With MACE-MPA-0 (machine-learned potential), we obtain for TiMoGe [I4/mmm] an atomic volume of 16 A^3/atom. Calculations on SrB2PtO6 [R-3] with DFT-PBEsol yield an atomic volume of 11 A^3/atom. With DFT-HSE06, we obtain for YSc4InN6 [No. 6] an average distance between Sc and its 6 nearest neighbours of 2.266 Å and an average distance between Y and its 6 nearest neighbours of 2.354 Å. Calculations on CsNO3 [No. 59] ((100) biaxial strain, ε = -1%) with r2SCAN0 yield a theoretical VBM–CBM gap of 6.3 eV. With DFT (LDA), we obtain for Tl3CO3F [P63/m] a theoretical VBM–CBM gap of 2.3 eV. Calculations on Na3YO3 [No. 221] with DFT-HSE06 yield a theoretical VBM–CBM gap of 3.2 eV. With PET-OMat-S (machine-learned potential), we obtain for Pt2AuIn [No. 123] an atomic volume of 17 A^3/atom. Calculations on ScPt2In [No. 119] with DFT-HSE06 yield an atomic volume of 17 A^3/atom. With DFT-PBEsol, we obtain for LiAgAl2Te3Se [No. 8] an atomic volume of 28 A^3/atom. Calculations on Ti2InC [P63/mmc] (+2.4% biaxial strain in the (10-10) plane) with DFT-HSE06 yield an average DOS within approximately ±0.2 eV of the Fermi level of 0.231 states/eV per atom. Calculations on Nb3VAu2 [P1] with DFT-r2SCAN yield a mass density of 11.72 g/cc, a mean NN distance of 2.740 Å, an average distance between V and its 10 nearest neighbours of 2.804 Å and an average distance between Nb and its 10 nearest neighbours of 2.844 Å. Calculations on Pb5Se4Te [No. 166] (under 2 GPa) with DFT-r2SCAN yield a lowest zone-center optical phonon frequency (negative if imaginary) of 32.57 cm^-1. Calculations on InGaAl2N4 [No. 38] with PET-MAD-S 1.6 (machine-learned potential) yield a direction-averaged lattice contribution to the thermal conductivity at 300 K of 78.49 W/mK and an isotopically pure lattice thermal conductivity κ_pure at 300 K, averaged over x, y and z of 80.23 W/mK. Calculations on V2MoCr [No. 225] (+1.5% strain applied along the [110] axis) with DFT-r2SCAN (remark: without LO-TO splitting) yield a top zone-centre optical mode of 308 cm^-1. With DFT (LDA), we obtain for CrHfAs2 [No. 164] an atomic volume of 17 A^3/atom. Calculations on K2Cd2OSe2 [No. 12] (biaxially strained by +3% in the (010) plane, cell otherwise fixed) with evGW@r2SCAN yield a theoretical lowest direct band-gap energy E_dir of 2.746 eV. With PET-MAD-S 1.6 (machine-learned potential), we obtain for AgZnSH [R-3m] (remark: without LO-TO splitting) a top zone-centre optical mode of 1545 cm^-1. Calculations on Na2ScCl5 [P4/mmm] with DFT-PBEsol yield a lowest zone-center optical phonon frequency (negative if imaginary) of -101.9 cm^-1, a ⟨ε∞⟩ of 2.761, a mean long-wavelength refractive index of 1.662 and an optical anisotropy Δn (ne − no) of 0.032. With r2SCAN+D3(BJ), we obtain for In2Ga2STe3 [No. 6] a formation energy per atom of -0.5 eV/atom. Experiment gives AlAs (F-43m) at ambient pressure a volume of 22.67 Å³/atom (diffraction). Calculations on WZ AlAs (under 2 GPa) with MS2 yield an atomic volume of 22 A^3/atom. With DFT-HSE06, we obtain for Y3Li2Ag [P4/mmm] a lowest zone-center optical phonon frequency (negative if imaginary) of 66.14 cm^-1. With HISS, we obtain for Ta10MoW [No. 2] an average DOS within approximately ±0.4 eV of the Fermi level of 0.819 states/eV per atom and an alloy formation enthalpy from the C2/m parent compounds Ta5Mo and Ta5W of 0.437 meV atom⁻¹. Calculations on Y8Si5C [No. 82] ((001) biaxial strain, ε = -1.2%) with DFT-HSE06 yield a theoretical VBM–CBM gap of 0.0 eV. Calculations on ZrPt2S2Se4 [No. 12] (in the ZrSn2S2Se4 lattice) with r2SCAN+rVV10 yield a mean NN distance of 2.505 Å and an average distance from the Pt site to its 6 nearest neighbors of 2.492 Å. Calculations on TiPd3Si8 [No. 221] with SevenNet-0 (machine-learned potential) yield a lowest zone-center optical phonon frequency (negative if imaginary) of -46.32 cm^-1. With DFT-PBEsol, we obtain for Nb3N [No. 187] (in the Re3N lattice) an average DOS within approximately ±0.2 eV of the Fermi level of 0.765 states/eV per atom and an average vF of 3.943 10⁵ m/s. As measured, unstrained MgO (Fm-3m) has a band gap of 7.8 eV (direct). With SCAN+rVV10, we obtain for MgO [No. 136] (-1.5% strain applied along the [110] axis) a theoretical lowest direct band-gap energy E_dir of 4.123 eV. With DFT-r2SCAN, we obtain for Ca2Pd3Zn [No. 166] an average DOS within approximately ±0.2 eV of the Fermi level of 0.296 states/eV per atom, an unscreened plasma energy averaged over polarisation directions of 4.370 eV, a basal-plane Drude plasma energy ħω_p of 3.977 eV, a free-carrier plasma energy in the c direction of 5.065 eV, a direction-averaged ρλ of 18.21 10⁻¹⁶ Ω m² and a resistivity–mean free path product in the basal plane of 20.55 10⁻¹⁶ Ω m². With DFT-PBEsol, we obtain for Mg2Pb2SSe3 [No. 156] a ⟨ε∞⟩ of 6.673 and a mean long-wavelength refractive index of 2.583. With DFT-PBEsol, we obtain for HgGa4P4Se [No. 160] a lowest zone-center optical phonon frequency (negative if imaginary) of 23.13 cm^-1. Calculations on TiSnTe6 [No. 6] with rev-vdW-DF2 yield an atomic volume of 31 A^3/atom. With DFT-r2SCAN, we obtain for HgAl4As4S [No. 160] an electron effective mass m* of 0.16 m₀.